In the lab, GeO2 (rutile, P42/mnm) shows a band gap of 4.68 eV (10 K, optical absorption) and a band gap of 4.68 eV.
Q: What does HSE06 give for GeO₂ (R32)?
A: The calculated minimum direct band gap is 5.39 eV and the calculated E_gap with SO coupling is 5.39 eV.

Task: estimate the r²SCAN result for Ga₃Cu₂Sr₂ (C2/m).
Answer: interband ε_2 at 0.5 eV 50, interband ε_2 at 0.75 eV 43, interband ε_2 at 1 eV 35, interband ε_2 at 1.25 eV 24, interband ε_2 at 1.5 eV 16 and interband ε_2 at 2 eV 12

Task: estimate the r²SCAN result for GaCo₃Nb₂ (P6₃/mmc).
Answer: interband ε_2 at 3 eV 17 and interband ε_2 at 5 eV 8.6

Task: estimate the r²SCAN result for InZnCu₂ (P4/mmm).
Answer: optical reflectivity R at 450 nm 74 %, optical reflectivity R at 550 nm 71 %, optical reflectivity R at 633 nm 70 % and optical reflectivity R at 650 nm 70 %

As measured, CaSnO3 (Pnma) has a band gap of 4.6 eV (powder, diffuse reflectance).
Task: estimate the r²SCAN result for CaSnO3 (Pnma).
Answer: electronic band gap at the r2SCAN level without SOC 3.25 eV

In experiments on PtCo3 (phase not stated), the saturation magnetisation is 1.382 T.
Q: What does r²SCAN give for PtCo₃ (I4/mmm)?
A: The magnetization is 1.50 T and the degree of spin polarisation at the Fermi energy is -70 %.

Q: What does r²SCAN+U+rVV10 give for MnIBr (P2₁/c)?
A: The magnetic moment is 0.00 μB per atom.

Q: What does r²SCAN+rVV10 give for ZrLiKTe₃ (P2₁/m)?
A: The centre of gravity of the occupied Te 5p states with respect to the top of the valence band is -2.05 eV.

Task: estimate the r²SCAN result for AlZnAgMg (F4̄3m) (remark: elastically unstable).
Answer: elastic constant C11 76.0 GPa, elastic constant C12 82.7 GPa and elastic constant C44 34.9 GPa

Task: estimate the r²SCAN result for Sr2MgCu4Sn3 (P-4m2).
Answer: ħω_p (intraband, unscreened) 4.58 eV, lowest unscreened intraband plasma energy over electric-field directions 4.30 eV, lowest plasmon frequency 12.37 eV, plasmonic FOM (−Re ε/Im ε) at 633 nm 0.33, absorptance averaged over the solar spectrum in the opaque limit 40 % and luminous transmittance of a 10 nm thick film 37 %

In the lab, ZrBaO3 (Pm-3m) shows a band gap of 4.97 eV (powder, 295 K, diffuse reflectance). In the lab, ZrBaO3 (cubic perovskite, Pm-3m) shows a smallest direct gap of 5.3 eV (Gamma-Gamma).
Task: estimate the HSE06 result for ZrBaO₃ (R3̄).
Answer: calculated minimum direct band gap 5.97 eV and calculated E_gap with SO coupling 5.88 eV

Task: estimate the r²SCAN+rVV10 shifted to the HSE06 gap result for C₂₈H₂₄N₂O₄S₂ (P1̄).
Answer: E_onset (direct absorption, α = 1/μm) 3.45 eV, calculated absorption threshold measured from the band-gap energy 0.00 eV, E_onset (direct absorption, α = 10/μm) 3.45 eV, α_direct at λ = 589 nm 0.00 per μm and limiting efficiency of a 0.5-micrometre-thick solar cell based on the direct absorption spectrum 1.4 %

Q: What does HSE06 give for Ba4RuRe2O12 (R-3m)?
A: The calculated minimum direct band gap is 1.11 eV, the calculated E_gap with SO coupling is 1.00 eV and the calculated E_g^dir (with SOC) is 1.00 eV.

Task: estimate the r²SCAN result for Sc₂BaS₃ (P3̄m1).
Answer: elastic constant C11 131 GPa, elastic constant C12 37.7 GPa, elastic constant C13 62.2 GPa, elastic constant C33 132 GPa, elastic constant C44 63.8 GPa and elastic constant C14 21.1 GPa

Task: estimate the r²SCAN result for ZnRh₅Ca₂P₂ (P4/mbm).
Answer: Ca 3d projected DOS at the Fermi level (states/eV per Ca atom) 0.10, Rh 4d projected DOS at the Fermi level (states/eV per Rh atom) 0.29, Zn 3d projected DOS at the Fermi level (states/eV per Zn atom) 0.010 and P 3p projected DOS at the Fermi level (states/eV per P atom) 0.14

Q: What does r²SCAN+U+rVV10 give for CuTl₂RbBr₅ (I4cm)?
A: The Cu-site V_zz is -12.1 ×10²¹ V/m², the copper electric field gradient (EFG) asymmetry parameter is 0.25, the unsigned quadrupole coupling constant (QCC) of Cu is 64.3 MHz and the highest nuclear quadrupole resonance frequency of copper is 32.5 MHz.

Q: What does r²SCAN give for SnInMg₂Sr (I4mm)?
A: The Sr-site V_zz is 1.82 ×10²¹ V/m², the strontium electric field gradient (EFG) asymmetry parameter is 0.00, the unsigned quadrupole coupling constant (QCC) of Sr is 13.5 MHz, the highest nuclear quadrupole resonance frequency of strontium is 2.24 MHz, the Mg-site V_zz is -0.66 ×10²¹ V/m² and the magnesium electric field gradient (EFG) asymmetry parameter is 0.18.

Task: estimate the r²SCAN shifted to the HSE06 gap result for Cs2PdF5 (P4/mmm).
Answer: ordinary-ray index of refraction at a wavelength of 589 nm 1.58 and index of refraction for c-polarized light (589 nm) 2.56

Task: estimate the r²SCAN+U result for BaNiF4 (Cmc21).
Answer: mean atoms-in-molecules (AIM) charge on Ba 1.74 e, mean atoms-in-molecules (AIM) charge on Ni 1.48 e and mean atoms-in-molecules (AIM) charge on F -0.81 e

Task: estimate the r²SCAN result for AlAg₂Mg₈ (Imm2).
Answer: interband ε_2 at 3 eV 5.4 and interband ε_2 at 5 eV 1.1

Q: What does r²SCAN give for Mo₂VTi₂ (R3̄m)?
A: The d(log moment)/d(log volume) is 12.7 and the bulk modulus is 171 GPa.

Q: What does r²SCAN give for ZnNb₄Ta₃ (P4/mmm)?
A: The ħω_p (intraband, unscreened) is 5.64 eV, the lowest unscreened intraband plasma energy over electric-field directions is 3.83 eV, the lowest plasmon frequency is 20.29 eV, the plasmonic FOM (−Re ε/Im ε) at 633 nm is 0.35, the absorptance averaged over the solar spectrum in the opaque limit is 34 % and the luminous transmittance of a 10 nm thick film is 23 %.

Task: estimate the r²SCAN+U result for KCuPuBr5 (C2/c).
Answer: mean atomic volume 34.5 Å³/atom

Task: estimate the r²SCAN+U result for NbTi₃O₈ (C2/m).
Answer: magnetic moment 0.00 μB per atom